First-principles data

formula	symmetry	functional	remark	top zone-centre optical mode [cm-1]	measured
rock salt indium mononitride	Fm$\bar{3}$m, no. 225	DFT-PBE	without LO-TO splitting	242	InN (F-43m): highest zone-centre phonon 457 cm⁻¹ (film, Raman scattering)